Compound & Space group & System & experiment & Functional & Remark & Result \\
\hline
HfZrO4 & P21 & - & - & PBE0@PBE & - & calculated energy band gap 6.4 eV \\
CdZnTe2 & R3m & - & - & PET-OMat-S (machine-learned potential) & - & V/N 33 Å³ per atom \\
NiCu(11-20) surface & P-6m2, No. 187 & d_slab = 7.4 Å & - & optB88-vdW & doubtful & spin polarisation near the Fermi level -56.24 %; largest single-site spin moment (m_max) 0.518 μB \\
TiSSe & P63mc, No. 186 & two-dimensional crystal, 1L nanosheet & - & PBE+D3(BJ) & - & mean NN distance 2.472 angstrom; vertical distance between the top and bottom atoms 3.128 angstrom; lattice constant a 3.376 angstrom \\
Be2Si2As3P & Pm, No. 6 & neutral silicon monovacancy (next to 3 As and 1 P), 32-atom supercell, referenced to the pure elements & - & MACE-MPA-0 (machine-learned potential) & - & formation enthalpy 2.1 eV \\
hexagonal-diamond germanium(10-10) surface & P63/mmc, No. 194 & 3.5 Å slab, dangling bonds saturated with H & - & PBEsol & - & calculated lowest direct band-gap energy E_dir 1.408 eV \\
ordered Zr0.5Ti0.5O2 & I-4m2, No. 119 & scandium incorporated on the titanium sublattice, (001)-oriented, in-plane biaxial strain of -1%, 1 of 5 sites doped & - & PBEsol & - & M_tot per cell 1 μB; largest single-site spin moment (m_max) 0.185 μB \\
HfSeTe & Cm, No. 8 & two-dimensional crystal, 2 ML & - & r2SCAN+rVV10 & - & work function 4.9 eV \\
CuBiOTe(100) surface & P4/nmm, No. 129 & d_slab = 6.0 Å & - & MACE-MPA-0 (machine-learned potential) & - & surface energy per unit area 0.3 J m-2 \\
LaYGeI2 & R3m, No. 160 & - & - & PBE+D3(BJ) & doubtful: the gap is so narrow that the bands may be inverted & mh* (harmonic average over directions) 0.583 mₑ \\
WSeS (tungsten sulfoselenide) & P-1, No. 2 & bismuth incorporated on the selenium sublattice (site 1 of 2), 1 of 8 replaced & - & PBE+D3(BJ) & - & lattice constant a 3.216 angstrom; unit-cell parameter b 5.565 angstrom; c lattice constant 13.20 angstrom; ⟨d⟩ from the doped site to its 3 NNs 2.874 angstrom; relative change in volume per atom 2.703 % \\
CoPd3 & Pm-3m & - & CoPd3 (alloy, Fm-3m): ordered moment = 2 μB (for Co, neutron diffuse scattering) & rSCAN & - & density of states N(E) averaged over approximately EF ± 0.4 eV 1.353 states/eV per atom; spin polarisation near the Fermi level -70.06 %; largest single-site spin moment (m_max) 2.237 μB; enthalpy of mixing ΔH_mix with respect to pure Fm-3m palladium and Fm-3m cobalt 53.44 meV/atom \\